Simulation summary

murdochite-type Mg₆MnO₈, sodium dopant on a magnesium site, 16.7% Na doping by HSE06 => calculated largest spacing between adjacent energy levels near the Fermi level 3.202 eV, calculated gap between the highest occupied and lowest unoccupied levels 0.276 eV, cell spin magnetic moment 2 μ_B, maximum site-projected spin moment 2.824 μ_B
Sb₂Se₂Te (R-3m, No. 166), oxygen dopant on a selenium site, 1 in every 14 substituted by rev-vdW-DF2 => calculated largest spacing between adjacent energy levels near the Fermi level 0.396 eV, calculated gap between the highest occupied and lowest unoccupied levels 0.396 eV
CdZn₃O₄ (Pmn2₁, No. 31) by r2SCAN+rVV10 => calculated largest spacing between adjacent energy levels near the Fermi level 0.751 eV, calculated gap between the highest occupied and lowest unoccupied levels 0.751 eV; vs measured: CdZn3O4 (alloy, P63mc): band gap 2.46 eV (film, near-band-edge luminescence)
Pb₄SSe₂Te (Cmmm, No. 65), neutral missing selenium atom, 32 atoms per supercell by HISS => calculated largest spacing between adjacent energy levels near the Fermi level 0.482 eV, calculated gap between the highest occupied and lowest unoccupied levels 0.482 eV
Zr₂Ni₂GaSb (Fdd2, No. 43) by HSE06 => calculated largest spacing between adjacent energy levels near the Fermi level 0.727 eV, calculated gap between the highest occupied and lowest unoccupied levels 0.727 eV
RbSr₂BiO₅ (Immm, No. 71), sulfur dopant on an oxygen site (6-fold site), 1 in every 20 substituted by r2SCAN+D3(BJ)-ATM => calculated largest spacing between adjacent energy levels near the Fermi level 1.694 eV, calculated gap between the highest occupied and lowest unoccupied levels 1.694 eV
BeSiSb2 (I-42d), Ge substituting for Si, 25% Ge by HSE06 => calculated largest spacing between adjacent energy levels near the Fermi level 0.700 eV, calculated gap between the highest occupied and lowest unoccupied levels 0.700 eV
B₃Si (C2/m, No. 12) by HSE06 => calculated largest spacing between adjacent energy levels near the Fermi level 2.170 eV, calculated gap between the highest occupied and lowest unoccupied levels 2.170 eV; vs measured: B3Si (Imma): band gap 2.0 eV (diffuse reflectance)
Cu₂NiSnO₄ (P2/m, No. 10), magnesium dopant on a copper site (site 1 of 2), 1 in every 8 substituted by r2SCANh (remark: doubtful: the moment doesn't fit the electron count, so bands are partly filled on this k-mesh) => calculated largest spacing between adjacent energy levels near the Fermi level 1.189 eV, calculated gap between the highest occupied and lowest unoccupied levels 0.000 eV, cell spin magnetic moment 8 μ_B, maximum site-projected spin moment 1.720 μ_B
CaZrGeO₅ (P-1, No. 2), tantalum dopant on a zirconium site (site 2 of 2), 1 in every 4 substituted by HSE06 => calculated largest spacing between adjacent energy levels near the Fermi level 5.208 eV, calculated gap between the highest occupied and lowest unoccupied levels 0.000 eV
FrNa₂SbS₄ (I-42m, No. 121), silicon dopant on an antimony site, 1 in every 4 substituted by HSE12 => calculated largest spacing between adjacent energy levels near the Fermi level 2.551 eV, cell spin magnetic moment 1 μ_B, maximum site-projected spin moment 0.157 μ_B
SnGe₄S₂Te₃ (Cm, No. 8), neutral missing germanium atom (site 1 of 4), 30 atoms per supercell by revTPSS => calculated largest spacing between adjacent energy levels near the Fermi level 0.328 eV, calculated gap between the highest occupied and lowest unoccupied levels 0.000 eV
SnZrCl₆ (R-3, No. 148), silver dopant on a tin site, 1 in every 4 substituted by PBEsol => calculated largest spacing between adjacent energy levels near the Fermi level 1.939 eV, calculated gap between the highest occupied and lowest unoccupied levels 0.000 eV
HfGe₃O₈ (C2/m, No. 12), silicon dopant on a germanium site (site 2 of 2), 1 in every 9 substituted by HSE06 => calculated largest spacing between adjacent energy levels near the Fermi level 4.062 eV, calculated gap between the highest occupied and lowest unoccupied levels 4.062 eV
chalcopyrite zinc tin arsenide (I-42d, No. 122) by HISS => calculated largest spacing between adjacent energy levels near the Fermi level 1.128 eV, calculated gap between the highest occupied and lowest unoccupied levels 1.128 eV; vs measured: band gap 0.7 eV
Zr₂TiSn₂Se₁₀ (P3m1, No. 156) by HSE06+D3(BJ) => calculated largest spacing between adjacent energy levels near the Fermi level 0.770 eV, calculated gap between the highest occupied and lowest unoccupied levels 0.770 eV